First-principles data

monoclinic magnesium indium selenide in P2_1/m by r2SCAN -> formation energy -0.91 eV per atom
tetragonal sodium europium molybdate in I-4m2 by r2SCAN -> saturation magnetization 0.00 T, energy gain of the FM state over the most stable alternative spin configuration -3 meV per magnetic atom
orthorhombic RbSrBr3 in Pnma by r2SCAN+rVV10 -> volume 37.5 Å^3/atom
Zr5AlSn3 in P63/mcm by PBE -> volume 21.7 Å^3/atom [lab value: volume = 21.16 Å³/atom (diffraction)]
tetragonal gadolinium oxychloride in P4/nmm by r2SCAN -> site magnetic moment (max.) 6.86 Bohr magnetons, saturation magnetization 0.00 T, energy gain of the FM state over the most stable alternative spin configuration -4 meV per magnetic atom
orthorhombic La2Lu2IrAu3 in Pmm2, spin-paired calculation by r2SCAN -> shear elastic modulus 26 GPa, elastic modulus 71 GPa
trigonal Pb3Cd4Te2I10 in P-3m1 by r2SCAN+rVV10 -> formation energy -0.65 eV per atom
perovskite CaNiH3 by PBEsol -> calculated density 4.02 g/cm³, Fermi-level density of states 0.17 per eV per atom